Computed values

* PtCu₄ (space group C2/m, #12): EAM (force field) lowest optical-branch frequency at the BZ center (negative for an imaginary mode) 130.8 1/cm
* MgSr₅S₆ (space group C2/m, #12): SevenNet-0 (machine-learned potential) average volume per atom 26 A^3/atom
* TiSi2-type Al₂Ru: N12-SX average volume per atom 14 A^3/atom
* Rb2LiIrI6 (space group P-3m1): vdW-DF2 average volume per atom 41 A^3/atom
* chalcopyrite CuInS2 (space group I-42d), +3% biaxial strain in the (001) plane, other dimensions held: HSE06 lowest optical-branch frequency at the BZ center (negative for an imaginary mode) 68.09 1/cm
* Ga₂FeSe₄ (space group I4̄, #82): vdW-DF2 formation energy from the elements -0.5 eV/atom
* Cu₂ScInO₂Te₂ (space group P4mm, #99), at a pressure of 5 GPa: r2SCAN (remark: without LO-TO splitting) highest Γ-point phonon frequency 529 1/cm
* Al₂PtNi (space group P4/mmm, #123), +1.6% strain along the [001] axis, no transverse cell relaxation: GAM lowest optical-branch frequency at the BZ center (negative for an imaginary mode) 125.7 1/cm
* AlGaSc₂N₄ (space group P3m1, #156): PET-OMAD-S (machine-learned potential) formation energy from the elements -1.4 eV/atom
* PtCu₂Nb (space group P4/mmm, #123): LAK average volume per atom 15 A^3/atom
* HfMgK₂Te₄ (space group I4̄2m, #121): WC calculated bandgap energy 1.7 eV
* CdSiP2 (space group I-42d): HSE06 calculated bandgap energy 2.0 eV; vs measured: band gap 2.2 eV
* D022 Pt₃V (space group I4/mmm, #139), +3% equibiaxial strain in (100), other strain components zero: MACE-MPA-0 (machine-learned potential) elastic strain energy 42.37 meV per atom, mean biaxial stress (tension positive) 13.72 GPa
* SiGe₃ (space group R3̄m, #166): r2SCAN+rVV10 calculated direct gap E_g,dir 0.785 eV
* Mg2ZrGeN4 (space group Pmn21): r2SCAN calculated density 4.336 g/cm³, average nearest-neighbor distance 1.941 Å, a-axis lattice constant 6.745 Å, unit cell dimension b 5.857 Å, unit-cell parameter c 5.206 Å, average Zr-site bond length (4 nearest neighbors) 2.083 Å
* CuH₄WNS₄ (space group I4̄, #82): MACE-MPA-0+D3(BJ) (machine-learned potential) lowest optical-branch frequency at the BZ center (negative for an imaginary mode) -193.2 1/cm